At the GGA-PBEsol level, a neutral Ge monovacancy in tetragonal ordered Ni$_{3}$Ge$_{0.5}$Si$_{0.5}$ (P4/mmm, No. 123) (32-atom supercell, referenced to the pure elements) shows a ΔE$_{f}$ of 3.46 eV. According to LDA (VWN), the (0 1 0) face of orthorhombic NbSi$_{2}$Ti (Immm, No. 71) (t$_{film}$ = 9.1 Å) has a calculated E$_{gap}$ of 0.00 eV. According to PBE+D3, a neutral O vacancy (next to 1 Al and 3 Ga) in monoclinic GaAlO3 (C2/m) (30-atom cell, from the pure elements) (remark: doubtful: it includes the strain energy of another functional's geometry) has a ΔE$_{f}$ of 5.83 eV. According to SevenNet-l3i5+D3(BJ) (machine-learned potential), cubic rubidium calcium chloride (Pm$\bar{3}$m, No. 221) has a volume per atom of 30.7 Å^3/atom. At the r²SCAN level, the (100) surface of W2Mo (C2/m) (19.1 Å film) shows an electronic DOS in a window of about ±0.2 eV centered on the Fermi energy of 0.719 states/eV per atom. According to HSE06@PBE, a 2D form of rhombohedral ordered GaTe$_{0.5}$Se$_{0.5}$ (R3m, No. 160) (2-layer-thick film) has a calculated direct gap E$_{g}$,dir of 1.638 eV. When GaTe0.5Se0.5 (alloy, monoclinic, C2/m) is measured, the band gap is 1.8 eV (nanostructure, photoluminescence). According to DFT-LDA, a 2D form of α-germanium monoselenide (4-layer-thick film) has an ionization potential of 4.75 eV. Measurements on GeSe (orthorhombic (GeS-type, Pnma)) find an ionisation energy of 5.47 eV (photoemission). At the r²SCAN level, Heusler AlNi$_{2}$Ti shows an electronic DOS in a window of about ±0.4 eV centered on the Fermi energy of 0.727 states/eV per atom. At the MACE-MPA-0 (machine-learned potential) level, rhombohedral Fe$_{3}$Ni$_{2}$ (R$\bar{3}$m, No. 166) shows a G$_{VRH}$ of 51.34 GPa, a modulus of elasticity (Hill average) of 140.3 GPa, a single-crystal elastic constant C11 of 310.9 GPa, a single-crystal elastic constant C12 of 142.5 GPa, a single-crystal elastic constant C13 of 83.46 GPa and a single-crystal elastic constant C33 of 337.1 GPa. Measurements on Fe0.60Ni0.40 (alloy, Fm-3m) find a shear modulus of 72 GPa (paramagnetic-state modulus). According to TPSS, a neutral O monovacancy in orthorhombic sodium selenate (Fddd, No. 70) (28-atom supercell, referenced to the pure elements) (remark: doubtful: it includes the strain energy of another functional's geometry) has a ΔE$_{f}$ of 1.08 eV. According to GGA-PBEsol, the (0 1 0) face of marcasite-type copper diselenide (t$_{film}$ = 15.6 Å) (remark: doubtful: it includes the strain energy of another functional's geometry) has a surface formation energy of 0.33 J/m². At the GGA-PBE level, the (11$\bar{2}$0) face of rhombohedral AsGa$_{5}$N$_{2}$P$_{2}$ (R3m, No. 160) (t$_{film}$ = 3.6 Å) (remark: doubtful: it includes the strain energy of another functional's geometry) shows a surface formation energy of 0.24 J/m².